ferroelectric LiTaO3 [R3c]
functional: SevenNet-0 (machine-learned potential)
energy of formation: -2.7 eV/atom
measured: formation enthalpy = -1416 kJ/mol (rhombohedral, powder, 298 K, oxide melt solution calorimetry with thermochemical cycle)

ordered PbS0.6Se0.2Te0.2 [R3m, rhombohedral], (11-20) surface, 8.6-Å-thick slab
functional: HSEsol
ionization energy: 5.0 eV

AlInO3 [R3m, rhombohedral], (11-20) surface, 6.5-Å-thick slab
functional: DFT-LDA
electron affinity: 5.2 eV

ordered CoNiGe0.5Si1.5 [Amm2, orthorhombic]
functional: DFT (PBEsol)
net moment: 0.1 μB/atom

AlAsGa2P2 [P3m1, trigonal]
functional: PET-OMAD-S (machine-learned potential)
shear modulus (Hill average): 41.12 GPa
Young's modulus (Hill average): 104.2 GPa
elastic constant C11: 137.8 GPa
elastic constant C12: 47.57 GPa
elastic constant C13: 38.03 GPa
elastic constant C33: 147.2 GPa

N5Re18Se [P2, monoclinic], intermediate defect pair
functional: DFT (PBEsol)
shortest distance between the two Se atoms: 4.919 Å

ordered Hf0.75Zr0.25Se2 [P-3m1, trigonal], neutral Se vacancy (site 2 of 4), supercell of 36 atoms
functional: PBE+D3(BJ)
mean outward shift of the defect site's first shell of neighbours: 0.315 Å
largest shift of a host atom: 0.339 Å

CdInNi2Zr [Cmmm, orthorhombic]
functional: DFT-LDA
remark: doubtful: it includes the strain energy of another functional's geometry
energy of formation: -0.2 eV/atom

NiRuSi4 [P4/mmm, tetragonal]
functional: PET-OMat-S (machine-learned potential)
volume: 14 Å³/atom

GeSb2Se4 [R3m, rhombohedral], isolated sheet, 2-layer-thick film
functional: r2SCAN+rVV10
remark: doubtful
work function: 5.8 eV

Mo3Nb2S12V, isolated sheet
functional: DFT (PBE)
energy of mixing from MoVS4 and MoNbS4 as such sheets: 2.178 meV/atom

PdHf2 [Fm-3m], neutral Pd vacancy, 24-atom cell, Hf-rich
functional: DFT (r2SCAN)
defect formation energy: 2.9 eV

MnTe [P63/mmc], (11-20) surface, 8.1 Å film
functional: DFT-LDA
spin polarisation near the Fermi level: -36.09 %
largest spin moment on one atom: 2.691 μB

PbSe (lead(II) selenide), film with its surfaces parallel to the (110) planes, ~9 Å thick, outermost Pb replaced by Sn
functional: DFT-LDA
electron affinity: 4.4 eV

RuAl (ruthenium aluminide), film with its surfaces parallel to the (110) planes, ~11 Å thick, outermost Al replaced by Ti
functional: DFT (PBE)
work function: 4.7 eV

CrFeNi4S8 [F-43m, cubic]
functional: SevenNet-l3i5 (machine-learned potential)
volume: 15 Å³/atom

B2FeMn, film with its surfaces parallel to the (100) planes, ~7 Å thick, indexed on the ordered crystal's axes, outermost Fe replaced by V
functional: DFT (PBE)
net moment: 0.8 μB/atom

D03-ordered triiron aluminide, (110) surface, 8.1-Å-thick slab
functional: DFT (PBE)
work function: 4.7 eV

BiClInP [R3m, rhombohedral], isolated sheet, 1-layer slab
functional: DFT-LDA
remark: doubtful
work function: 5.5 eV

PdPt [P4/nmm]
functional: PET-OMAD-S (machine-learned potential)
energy of formation: 0.0 eV/atom

ordered MgHf0.5Zr0.5O3 [R3, rhombohedral]
functional: DFT (PBE)
remark: doubtful
theoretical band gap: 4.8 eV

ordered Sn0.5Ge0.5S2 [I41/a, tetragonal], Al atom occupying a Ge lattice site, substituted fraction x = 1/10
functional: revPBE+D3(BJ)
remark: doubtful
net spin moment of the cell: 0.001 μB
largest spin moment on one atom: 0.000 μB

C14 ScMn2 [P63/mmc], (10-10) surface, 4.2 Å film
functional: PET-OMat-S (machine-learned potential)
surface energy: 1.7 J/m2

Ta2NbC3 [P-3m1]
functional: SevenNet-0 (machine-learned potential)
energy of formation: -0.6 eV/atom

NbSSe5TaW [Cm, monoclinic]
functional: PBE+D3(BJ)
energy of formation: -0.8 eV/atom

willemite-II silicon nitride, neutral Si vacancy, supercell of 28 atoms
functional: DFT (PBEsol)
net spin moment of the cell: 4 μB

Ba2NbO6Ti [Cmmm, orthorhombic], P atom occupying an O lattice site (next to 2 Ti), substituted fraction x = 1/18
functional: DFT (PBEsol)
substitution energy: 6.0 eV

PbS2Sn [P21/m, monoclinic], isolated sheet, 2-layer-thick film
functional: DFT-LDA
hole mass (harmonic mean over directions): 0.383 m_e

NbSe2Te2W [P-6m2, hexagonal], Sb atom occupying a W lattice site, substituted fraction x = 1/4
functional: vdW-DF-C09
density of states within about 0.4 eV of the Fermi level: 0.625 states/eV per atom

ordered W0.5Mo0.5S1.25Se0.75 [P3m1, trigonal], I atom occupying a Se lattice site (site 2 of 3), 11.1% I doping
functional: PBE+D3(BJ)
lattice constant a: 3.202 Å
lattice constant c: 24.81 Å
mean distance from the doped site to its 3 nearest neighbours: 2.779 Å
change in volume per atom: 0.953 %

GaIn2Te3 [P-3m1, trigonal]
functional: DFT (r2SCAN)
lattice constant a: 4.326 Å
lattice constant c: 10.61 Å

MoSi2Ti [P21/m, monoclinic]
functional: DFT-LDA
density of states within about 0.2 eV of the Fermi level: 0.564 states/eV per atom